Simulation summary

Formula, Space group, System, Method, Result, observed
beta-As2Te3, -, biaxially strained by +1.6% in the (0001) plane, r²SCAN+D3(BJ), cell parameter a 4.110 Å; c-axis length 29.08 Å; mass density 6.238 g/cm³; average nearest-neighbor distance ⟨d_NN⟩ 2.873 Å; shortest Te–X distance (X in the first shell) 2.844 Å; distance from tellurium to the furthest atom in its first coordination sphere 2.988 Å, "unstrained As2Te3 (R-3m): a = 4.047, c = 29.492 Å (300 K, powder diffraction); unstrained As2Te3 (monoclinic, C2/m): density 6.25 g/cm³"
Li2NaTaS4, P-42m, biaxially strained by +4.5% in the (001) plane, r2SCAN, cell parameter a 6.358 Å; c-axis length 6.833 Å; mass density 2.080 g/cm³; average nearest-neighbor distance ⟨d_NN⟩ 2.431 Å; shortest Li–X distance (X in the first shell) 2.602 Å; distance from lithium to the furthest atom in its first coordination sphere 2.602 Å, -
Zr3Ti3Ge2P, P-62m, -, r2SCAN, cell parameter a 6.976 Å; c-axis length 3.743 Å; mass density 6.249 g/cm³; average nearest-neighbor distance ⟨d_NN⟩ 2.648 Å, -
ordered Cs0.5Rb0.5AuTeSe2, C2, -0.5% strain applied along the [100] axis, r2SCAN, cell parameter a 6.871 Å; b lattice parameter 12.94 Å; c-axis length 7.912 Å; mass density 5.744 g/cm³; average nearest-neighbor distance ⟨d_NN⟩ 2.681 Å; shortest Rb–X distance (X in the first shell) 3.522 Å, -
Sr3Zn, P4/mmm, -, r2SCAN, cell parameter a 4.001 Å; c-axis length 10.47 Å; mass density 3.252 g/cm³; average nearest-neighbor distance ⟨d_NN⟩ 3.538 Å, -
ordered Cd0.5Zn0.5SnSb2, I-4, -, r2SCAN, cell parameter a 6.430 Å; c-axis length 12.86 Å; mass density 5.636 g/cm³; average nearest-neighbor distance ⟨d_NN⟩ 2.723 Å, -
CaAsN, P21/m, -, PBEsol, cell parameter a 4.996 Å; b lattice parameter 3.920 Å; c-axis length 5.548 Å; mass density 3.975 g/cm³; average nearest-neighbor distance ⟨d_NN⟩ 1.983 Å; angle β between the conventional lattice vectors a and c 97.30 deg, -
NbAu2, P6/mmm, at 12 GPa, r2SCAN, cell parameter a 4.577 Å; c-axis length 2.698 Å; mass density 16.52 g/cm³; average nearest-neighbor distance ⟨d_NN⟩ 2.661 Å, "NbAu2 (P6/mmm) at ambient pressure: a = 4.61, c = 2.72 Å (diffraction)"
ZrSe3, P21/m, -2% strain applied along the [010] axis, r²SCAN+D3(BJ), cell parameter a 5.444 Å; b lattice parameter 3.684 Å; c-axis length 9.533 Å; mass density 5.748 g/cm³; average nearest-neighbor distance ⟨d_NN⟩ 2.534 Å; shortest Se–X distance (X in the first shell) 2.347 Å, "ZrSe3 (P21/m): a = 5.411, b = 3.749, c = 9.44 Å (on the paper's own axes)"
Hg3SSe2, P3m1, at 8 GPa, r2SCAN, cell parameter a 4.133 Å; c-axis length 20.49 Å; mass density 8.672 g/cm³; average nearest-neighbor distance ⟨d_NN⟩ 2.530 Å; shortest Hg–X distance (X in the first shell) 2.471 Å; distance from mercury to the furthest atom in its first coordination sphere 2.588 Å, -
Bi5SbWO12, P1, biaxially strained by +4.5% in the (010) plane, r2SCAN, cell parameter a 7.054 Å; b lattice parameter 6.687 Å; c-axis length 7.190 Å; mass density 8.150 g/cm³; average nearest-neighbor distance ⟨d_NN⟩ 2.024 Å; shortest Bi–X distance (X in the first shell) 2.100 Å, -
In5N2PAs2, R3m, -, r2SCAN, cell parameter a 3.960 Å; c-axis length 49.35 Å; mass density 5.819 g/cm³; average nearest-neighbor distance ⟨d_NN⟩ 2.366 Å, -
LiIO3, P63, at 2.5 GPa, r2SCAN, cell parameter a 5.389 Å; c-axis length 4.944 Å; mass density 4.857 g/cm³; average nearest-neighbor distance ⟨d_NN⟩ 1.859 Å; shortest O–X distance (X in the first shell) 1.814 Å; distance from oxygen to the furthest atom in its first coordination sphere 2.084 Å, "LiIO3 (E2_3, P63) at ambient pressure: a = 5.48, c = 5.17 Å; LiIO3 (P63) at ambient pressure: density 4.47 g/cm³ (single crystal)"
chalcopyrite-type ZnSiP2, -, at 2.5 GPa, r2SCAN, cell parameter a 5.331 Å; c-axis length 10.38 Å; mass density 3.498 g/cm³; average nearest-neighbor distance ⟨d_NN⟩ 2.265 Å; shortest Zn–X distance (X in the first shell) 2.339 Å; distance from zinc to the furthest atom in its first coordination sphere 2.339 Å, "ZnSiP2 (I-42d) at ambient pressure: a = 5.4, c = 10.44 Å; ZnSiP2 (chalcopyrite, I-42d) at ambient pressure: density 3.35 g/cm³ (pycnometric)"
Fr2Ga2P2O, C2/m, -, HSE06, cell parameter a 12.11 Å; b lattice parameter 4.018 Å; c-axis length 8.713 Å; mass density 6.001 g/cm³; average nearest-neighbor distance ⟨d_NN⟩ 2.436 Å; angle β between the conventional lattice vectors a and c 120.0 deg, -
Ta5Mo, P-3m1, -, r2SCAN, cell parameter a 4.634 Å; c-axis length 5.673 Å; mass density 15.75 g/cm³; average nearest-neighbor distance ⟨d_NN⟩ 2.817 Å, -